Q: What does Stillinger-Weber (force field) give for monoclinic CdHg$_{4}$ZnTe$_{6}$ (cadmium mercury zinc telluride) [Cm, #8] (remark: without LO-TO splitting)?
A: The highest zone-center phonon frequency is 248 cm-1.

Task: estimate the PBE result for a free-standing 2D crystal of Bi$_{2}$Te$_{2}$S (+3.6% uniaxial strain along a shortest lattice vector, other dimensions held) (remark: without LO-TO splitting).
Answer: highest zone-center phonon frequency 210 cm-1

Q: What does SevenNet-0 (machine-learned potential) give for orthorhombic BaSnTi$_{2}$O$_{6}$ (barium tin titanium oxide) [Amm2, #38] (remark: without LO-TO splitting)?
A: The highest zone-center phonon frequency is 620 cm-1.

Q: What does r²SCAN give for C [Fd-3m] (-2% biaxial strain in the (001) plane) (remark: without LO-TO splitting)?
A: The highest zone-center phonon frequency is 1374 cm-1.
When unstrained C (diamond, Fd-3m) is measured, the highest zone-centre phonon is 1332 cm⁻¹ (single crystal, T2g, Raman).

Q: What does PBE give for cubic Cd$_{3}$ZnSe$_{4}$ (cadmium zinc selenide) [P$\bar{4}$3m, #215] (on the lattice of Cd3ZnS4) (remark: without LO-TO splitting)?
A: The highest zone-center phonon frequency is 240 cm-1.

Task: estimate the PBE result for In2GaAs3 [I-4m2] (-0.8% biaxial strain in the (001) plane) (remark: without LO-TO splitting).
Answer: highest zone-center phonon frequency 238 cm-1

Task: estimate the EAM (force field) result for monoclinic intermetallic Ti$_{2}$TaCo$_{3}$ [Cm, #8] (remark: without LO-TO splitting).
Answer: highest zone-center phonon frequency 334 cm-1

Task: estimate the MACE-MPA-0 (machine-learned potential) result for rhombohedral AuInO$_{2}$ (gold indium oxide) [R$\bar{3}$m, #166] (on the lattice of AgInO2) (remark: without LO-TO splitting).
Answer: highest zone-center phonon frequency 505 cm-1

Q: What does PBE give for tetragonal CaWO$_{4}$ (remark: without LO-TO splitting)?
A: The highest zone-center phonon frequency is 889 cm-1.
Experiment gives it a highest zone-centre phonon of 912 cm⁻¹ (scheelite, single crystal, Raman, Ag mode).

Q: What does PBE+D3(BJ) give for trigonal Ga$_{4}$Te$_{2}$SeS [P3m1, #156] (-2.4% biaxial strain in the (0001) plane) (remark: without LO-TO splitting)?
A: The highest zone-center phonon frequency is 308 cm-1.

Task: estimate the PBEsol result for cubic intermetallic LiZrPt$_{2}$ [Fm$\bar{3}$m, #225] (at 4 GPa) (remark: without LO-TO splitting).
Answer: highest zone-center phonon frequency 392 cm-1

Task: estimate the MACE-MPA-0 (machine-learned potential) result for YGa2InN4 [I-4m2] (remark: without LO-TO splitting).
Answer: highest zone-center phonon frequency 584 cm-1

Task: estimate the PBE result for monoclinic GeSi$_{3}$ [P2$_{1}$/m, #11] (at 4.5 GPa) (remark: without LO-TO splitting).
Answer: highest zone-center phonon frequency 514 cm-1
As measured, Si0.75Ge0.25 (diamond-type random alloy, Fd-3m) has a highest zone-centre phonon of 502 cm⁻¹ (film, 300 K, Raman scattering).

Q: What does PET-OMat-S (machine-learned potential) give for rhombohedral Cs$_{4}$HfSnCl$_{12}$ (cesium hafnium tin chloride) [R$\bar{3}$m, #166] (remark: without LO-TO splitting)?
A: The highest zone-center phonon frequency is 314 cm-1.

Q: What does MACE-MPA-0 (machine-learned potential) give for monoclinic ZrSi$_{3}$O$_{8}$ [P2/m, #10] (remark: without LO-TO splitting)?
A: The highest zone-center phonon frequency is 887 cm-1.

Q: What does PBE give for trigonal InGa$_{2}$SbAs$_{2}$ [P3m1, #156] (remark: without LO-TO splitting)?
A: The highest zone-center phonon frequency is 234 cm-1.